Within MACE-MPA-0 (machine-learned potential), a neutral Zn vacancy in CdZnSSe (R3m) (28-atom cell, from the pure elements) is found to have a formation energy E_f of 2.74 eV.
A two-dimensional (2D) nanosheet of ordered In₀.₅Al₀.₅Te was studied in HSE06@PBE, where its theoretical E_gap equals 2.10 eV.
Within DFT-PBEsol, a film, in (110) orientation, of FeRh (roughly 10 Å in thickness, outermost Fe sites occupied by In) is found to have a magnetic moment of 1.29 Bohr magnetons per atom.
Within rigid-ion Morse (force field), the (11-20) surface of MgNiO2 (R-3m) (6.0 Å film) is found to have a surface formation energy of 2.02 J m⁻².
Within MACE-MPA-0 (machine-learned potential), the (010) facet of FeCoNi (Imm2) (film thickness 8.8 Å) is found to have a surface formation energy of 2.48 J m⁻².
rock-salt PbSe (Fm-3m) was studied in DFT (r2SCAN), where its cell length a equals 6.178 Å, its ρ_calc equals 8.062 g/cc, its average distance from each atom to its closest neighbor equals 3.089 Å and its minimum interatomic distance equals 3.089 Å. As measured, it has a = 6.128 Å (NaCl (B1) type, X-ray analysis) and a density of 8.15 g/cm³ (cubic).
Within DFT-PBEsol, the (110) surface of beta-cristobalite SiO2 (I-42d) (7.1 Å film) is found to have an average distance from each atom to its closest neighbor of 1.584 Å, an extent of the slab's atomic coordinates along the surface normal of 6.270 Å and a minimum interatomic distance of 1.520 Å.
Within DFT-PBE, BiNbO₄ (P2/c) is found to have a softest optical mode frequency at q = 0 (negative if unstable) of 55.45 cm-1, a one-third of the trace of the high-frequency dielectric tensor of 6.812 and a mean long-wavelength refractive index of 2.610.
Within DFT-PBE, Ru substituting for Mo (site 2 of 2) in delta-MoN (P63mc) (1 in 16) is found to have a cell length a of 5.745 Å, a lattice constant c of 5.674 Å, a mean distance between the dopant and its 6 nearest neighbours of 2.223 Å and a volume change per atom of -0.035 %.
Fe_Mn in CaMnAsBi (I4̄m2) (+3% biaxial strain in the (001) plane (indexed on the ordered cell), 1 in 10) was studied in r2SCAN+rVV10, where its substitution energy E_sub equals 1.28 eV.
Within DFT-PBE, Sc6Al3InN10 (Pm) (remark: doubtful: it includes the strain energy of another functional's geometry) is found to have a Sc₃In₂N₅–Sc₃Al₂N₅ mixing energy (R3̄m endmembers as reference) of 29.36 meV atom⁻¹.
Within DFT-PBEsol, the (110) facet of Ta₂V (I4/mmm) (film thickness 9.0 Å) is found to have an electronic DOS in a window of about ±0.2 eV centered on the Fermi energy of 1.416 states/eV per atom.
The (001) facet of Ir₂Pd₃ (Immm) (film thickness 13.6 Å) was studied in DFT-PBE, where its electronic DOS in a window of about ±0.2 eV centered on the Fermi energy equals 1.467 states/eV per atom.
Within DFT-PBE, the (110) facet of Mo (Im3̄m) (film thickness 6.6 Å) is found to have a work function Φ of 4.67 eV. In experiments on the (110) surface of Mo (Im-3m), the work function is 4.95 eV ((110) face).
Within PBE+D3(BJ), the (100) facet of AuCuSn₂ (Pnnm) (film thickness 10.5 Å) (remark: doubtful: it includes the strain energy of another functional's geometry) is found to have a surface formation energy of 1.34 J m⁻².
C_N (next to 2 Ge and 1 Si) in ordered Ge₁.₅Si₁.₅N₄ (P6̄) (on 1 of 16 sublattice sites) was studied in HSEsol, where its theoretical largest energy gap near the Fermi level equals 2.067 eV, its theoretical E_gap (HOMO-LUMO) equals 1.933 eV, its cell spin magnetic moment equals 1 Bohr magnetons and its largest atomic spin magnetic moment equals 0.400 Bohr magnetons.
The (101) facet of Bi₂O₂Se (I4/mmm) (film thickness 3.7 Å) was studied in DFT-PBE, where its surface formation energy equals 0.29 J m⁻².
Within r2SCAN+D3(BJ), a two-dimensional (2D) nanosheet of ordered GaTe₀.₂₅Se₀.₇₅ (P2/m) (1L nanosheet) (remark: doubtful) is found to have an E_vac − E_VBM of 5.67 eV.
Within HSE06@PBE, the (112̄0) facet of hexagonal ZnSe (film thickness 6.1 Å) is found to have an E_vac − E_VBM of 6.62 eV. Experimentally, ZnSe (phase not stated) has an ionisation energy of 6.82 eV (photothreshold).
Within DFT-PBEsol, neutral Va_O (5-fold site) in Li₂CdSiO₄ (C2/m) (-2.4% biaxial strain in the (001) plane of the ordered structure, 24-atom supercell) is found to have an average nearest-neighbor outward relaxation at the defect site of 0.083 Å and a displacement d_max of the most displaced host atom of 0.795 Å.
Within DFT-PBEsol, the (112̄0) facet of CoPdNi (P3m1) (film thickness 3.9 Å) is found to have a magnetic moment of 1.02 Bohr magnetons per atom.
Within PET-OMat-S+D3(BJ) (machine-learned potential), neutral Va_As (site 1 of 2) in ordered GaAs₀.₇₅Sb₀.₂₅ (Amm2) (32-atom supercell, elemental reference states) is found to have a formation energy E_f of 2.38 eV.
Within LAK, a two-dimensional (2D) nanosheet of ordered Sn₀.₅Ge₀.₅Sb₂Te₄ (C2/m) (number of layers: 2) is found to have an E_vac − E_VBM of 4.44 eV.
The (112̄0) facet of ordered In₀.₅Ga₀.₅N (R3m) (film thickness 5.1 Å) was studied in DFT-PBE, where its average distance from each atom to its closest neighbor equals 1.952 Å, its extent of the slab's atomic coordinates along the surface normal equals 3.704 Å and its minimum interatomic distance equals 1.868 Å.